{"compound": "rock-salt ScBi", "space_group": "#225", "system": "uniaxial strain ∥ [111]: +1%", "method": "PET-MAD-S 1.6 (machine-learned potential)", "volume [Å³/atom]": 27.3}
{"compound": "2H-GaAs", "method": "PBEsol", "volume [Å³/atom]": 23.0, "experiment": "GaAs (F-43m): volume = 22.59 Å³/atom (diffraction)"}
{"compound": "Li₂BiSbS₄", "space_group": "#51", "method": "PET-OMAD-S (machine-learned potential)", "volume [Å³/atom]": 20.2}
{"compound": "Pb₂SnTiO₆", "space_group": "#225", "system": "(001) plane strained biaxially by -0.75%", "method": "PBEsol", "volume [Å³/atom]": 12.6}
{"compound": "ordered TlCl₀.₅I₀.₅", "space_group": "#38", "method": "PBEsol", "volume [Å³/atom]": 33.9}
{"compound": "CaCdO₂", "space_group": "#123", "method": "PBEsol", "volume [Å³/atom]": 13.3}
{"compound": "BiPSeTe₂", "space_group": "#160", "method": "LDA", "volume [Å³/atom]": 26.5}
{"compound": "ordered Sn₀.₅Ge₀.₅O₂", "space_group": "#113", "method": "PET-OMat-S (machine-learned potential)", "volume [Å³/atom]": 11.2}
{"compound": "GeTiO₃", "space_group": "#221", "method": "PBEsol", "volume [Å³/atom]": 11.3}
{"compound": "HfSnO₄", "space_group": "#14", "system": "uniaxial strain ∥ [001]: +2%", "method": "PBEsol", "volume [Å³/atom]": 12.4}
{"compound": "Pt₃ZnO₆", "space_group": "#65", "system": "uniaxial strain ∥ [100]: +1%", "method": "r2SCAN", "volume [Å³/atom]": 11.3}
{"compound": "B11 TiAu", "space_group": "#129", "method": "PET-OMat-S (machine-learned potential)", "volume [Å³/atom]": 17.1, "experiment": "TiAu (Pm-3m): volume = 17.23 Å³/atom (diffraction)"}